Calculated properties

formula  symmetry  system  expt.  functional  result
ordered W0.5Mo0.5Se1.75Te0.25  Pm, no. 6  -  -  HSE03  computed E_gap 1.17 eV
YHF2  P4/mmm, no. 123  -  -  PBE0  computed minimum direct band gap 6.417 eV
In3BP4  P-43m, no. 215  -  -  PBE+D3  formation energy from the elements -0.11 eV per atom
Heusler Pd2MnSb  Fm-3m, no. 225  uniaxial [001] strain of +1.6%  unstrained Pd2MnSb (Fm-3m): ordered moment 4.4 μB (for Mn, magnetic and neutron diffraction study)  LDA (VWN)  electronic density of states near the Fermi level (within about 0.2 eV) 0.452 states/eV per atom; average electron speed at the Fermi level 5.187 10⁵ m/s; near-EF spin polarization -16.57 %; largest on-site spin moment 3.884 μ_B